Computed values

CaAgAsO4 [Cmcm] was studied in GW (G0W0@r2SCAN), where its calculated minimum direct energy gap equals 5.10 eV, its bandgap calculated with spin–orbit coupling (SOC) equals 4.09 eV and its calculated minimum direct band gap with spin-orbit coupling equals 4.98 eV.

Ce2H4S [R-3m] was studied in HSE06 hybrid DFT, where its calculated minimum direct energy gap equals 2.68 eV.

Measurements on FeSi4P4 (P1) find a smallest direct gap of 1.29 eV (powder, diffuse reflectance). Within GW (G0W0@r2SCAN), FeSi4P4 [P1] is found to have a calculated minimum direct energy gap of 1.65 eV.

Cu2MgGeTe4 [I-42m] was studied in GW (G0W0@r2SCAN), where its calculated minimum direct energy gap equals 0.97 eV, its bandgap calculated with spin–orbit coupling (SOC) equals 0.78 eV and its calculated minimum direct band gap with spin-orbit coupling equals 0.80 eV.

Within GW (G0W0@r2SCAN), the silver copper indium sulfide AgCuIn2S4 [I-4] is found to have a calculated minimum direct energy gap of 1.15 eV, a bandgap calculated with spin–orbit coupling (SOC) of 1.14 eV and a calculated minimum direct band gap with spin-orbit coupling of 1.14 eV.

Within r2SCAN+rVV10, Cs8Br3Cl4 [C2/m] is found to have a calculated minimum direct energy gap of 0.78 eV.

Ag2InAlSe4 [I-4] was studied in GW (G0W0@r2SCAN), where its calculated minimum direct energy gap equals 1.91 eV, its bandgap calculated with spin–orbit coupling (SOC) equals 1.87 eV and its calculated minimum direct band gap with spin-orbit coupling equals 1.87 eV.

Na3VB6O13 [P212121] (structure relaxed at the r²SCAN level) was studied in G0W0@r2SCAN, where its calculated minimum direct energy gap equals 6.45 eV.

Measurements on BaAg2GeS4 (I-42m) find a band gap of 2.02 eV (powder, UV-Vis-NIR diffuse reflectance). Within GW (G0W0@r2SCAN), BaAg2GeS4 [I-42m] is found to have a calculated minimum direct energy gap of 2.65 eV, a bandgap calculated with spin–orbit coupling (SOC) of 1.98 eV and a calculated minimum direct band gap with spin-orbit coupling of 2.65 eV.

In experiments on NiP2 (C2/c), the band gap is 0.73 eV (optical absorption edge at room temperature). Within G0W0@HSE06, monoclinic NiP2 [C2/c] (structure relaxed at the r²SCAN level) is found to have a calculated minimum direct energy gap of 1.00 eV.

A random substitutional alloy of As1.8Bi0.2Te3 [R-3m] was studied in HSE06 hybrid DFT, where its calculated minimum direct energy gap equals 0.80 eV.

SrYCuSe2S [Cmcm] was studied in GW (G0W0@r2SCAN), where its calculated minimum direct energy gap equals 2.65 eV, its bandgap calculated with spin–orbit coupling (SOC) equals 2.33 eV and its calculated minimum direct band gap with spin-orbit coupling equals 2.64 eV.